DFT results

| Formula | Symmetry | System | Method | Remark | Highest Γ-point phonon frequency [cm-1] | observed |
|---|---|---|---|---|---|---|
| cubic Sn3N4 | I-43d | - | PBEsol | without LO-TO splitting | 698 | - |
| tetragonal GaSc4N5 | I4/m | - | PBEsol | without LO-TO splitting | 570 | - |
| MoSn2 | P6222 | +1.6% biaxial strain in the (0001) plane | PBE | without LO-TO splitting | 197 | - |
| orthorhombic YHf2Zr | Pmm2 | +3.6% [001] uniaxial strain | r2SCAN | without LO-TO splitting | 163 | - |
| α-V2O5 | Pmmn | - | PBE+D3(BJ) | without LO-TO splitting | 1036 | highest zone-centre phonon = 992 cm⁻¹ (Raman spectroscopy) |
| monoclinic Ga4AlP5 | Cm | - | SevenNet-0 (machine-learned potential) | without LO-TO splitting | 378 | - |
| Ga2AsSb | P3m1 | - | PBEsol | without LO-TO splitting | 250 | - |
| ThGeTe | I4/mmm | - | PBEsol | without LO-TO splitting | 189 | - |
| Zr3Al | Pm-3n | - | PBEsol | without LO-TO splitting | 252 | - |
| orthorhombic Ti4CN3 | Pmmm | - | PBEsol | without LO-TO splitting | 668 | - |
| Ga2SeTe2 | - | ultrathin sheet, in the unit cell of Sc2SeTe2 | PBE | without LO-TO splitting | 150 | - |
| ZrSiN2O | P21 | - | PBE | without LO-TO splitting | 931 | - |
| InSbSe3 | R3m | on the lattice of BiSbSe3 | PET-OMAD-S+D3(BJ) (machine-learned potential) | without LO-TO splitting | 203 | - |
| orthorhombic TlSbI4 | Cmmm | - | PET-OMAD-S (machine-learned potential) | without LO-TO splitting | 142 | - |
| WS2 | - | sheet, on the lattice of WSe2 | MACE-MPA-0 (machine-learned potential) | without LO-TO splitting | 395 | - |
| zinc-blende BN | - | - | PBE | without LO-TO splitting | 1029 | highest zone-centre phonon = 1055 cm⁻¹ (zinc blende, UV Raman) |
| Cs2GeF6 | Fm-3m | - | PBEsol | without LO-TO splitting | 571 | highest zone-centre phonon = 614 cm⁻¹ (powder, Raman) |
| trigonal PtS2 | P-3m1 | - | PBE+D3(BJ) | without LO-TO splitting | 330 | PtS2 (P-3m1): highest zone-centre phonon = 343 cm⁻¹ (film, Raman) |
| Li2AgSn | Fm-3m | - | PET-MAD-S 1.6 (machine-learned potential) | without LO-TO splitting | 344 | - |
| trigonal Ga2AlBN2As2 | P3m1 | - | MACE-MPA-0 (machine-learned potential) | without LO-TO splitting | 581 | - |
| hcp Al | P63/mmc | +3% shear strain between [1-100] and [11-20] | PBE | without LO-TO splitting | 310 | - |
| MgO | F-43m | on the lattice of ZnO | MACE-MPA-0 (machine-learned potential) | without LO-TO splitting | 430 | unstrained MgO (rocksalt, Fm-3m): highest zone-centre phonon = 396 cm⁻¹ (single crystal, 300 K, infrared spectroscopic ellipsometry) |
| CaTeO4 | Cmcm | - | r2SCAN | without LO-TO splitting | 843 | - |
| trigonal Na2LiF3 | P-3m1 | - | PBE | without LO-TO splitting | 475 | - |